DFT results

With LC-ωPBE, we obtain for ordered SrS0.5Te0.5 in R-3m (at the lattice parameters of Ca2STe) a theoretical band gap Eg of 6.42 eV.

Calculations on SrRu2SiP in I4mm with mBEEF yield a theoretical band gap Eg of 0.00 eV.

Calculations on the yttrium iridium copper carbide Y2IrCuC in P4/mmm (at the lattice parameters of Y2IrAuC) with HSE06 yield a theoretical band gap Eg of 0.00 eV.

With WC, we obtain for Zn2CdSeTe2 in P2 (remark: doubtful: the gap is so narrow that the bands may be crossed or inverted) a theoretical band gap Eg of 0.06 eV.

With AM05, we obtain for ScPt intermetallic in Cmcm a theoretical band gap Eg of 0.00 eV. Experimentally, ScPt (CsCl type, Pm-3m) has a band gap of 0 eV (a metal, no gap).

With HISS, we obtain for the copper silver silicide Cu5AgSi in P4/mmm (remark: doubtful: it relaxed to a cell whose proportions differ from the given one's by over 8%) a theoretical band gap Eg of 0.00 eV.

Calculations on PtCu2In in I-4m2 with LDA yield a theoretical band gap Eg of 0.00 eV.

Calculations on the rubidium silver gold sulfide RbAg2AuS2 in C2/m ((010) biaxial strain, ε = +1.6%) with MVS yield a theoretical band gap Eg of 2.17 eV.

Calculations on the calcium cadmium antimonide CaCd2Sb2 in P-3m1 (under 6 GPa pressure) with WC yield a theoretical band gap Eg of 0.25 eV.

Calculations on ordered NaHgTe0.5Se0.5 in C2/m with DSH+SOC yield a theoretical band gap Eg of 1.95 eV.

With PBEsol, we obtain for ordered SnS0.25Se0.75 in R-3m (under uniaxial strain of -3.6% in the [1-100] direction) a theoretical band gap Eg of 0.00 eV. As measured, unstrained SnS0.25Se0.75 (alloy, Pnma) has a band gap of 0.99 eV (77 K).

With HSE06+D3(BJ), we obtain for NbCdBr4 in C2/m a theoretical band gap Eg of 0.00 eV.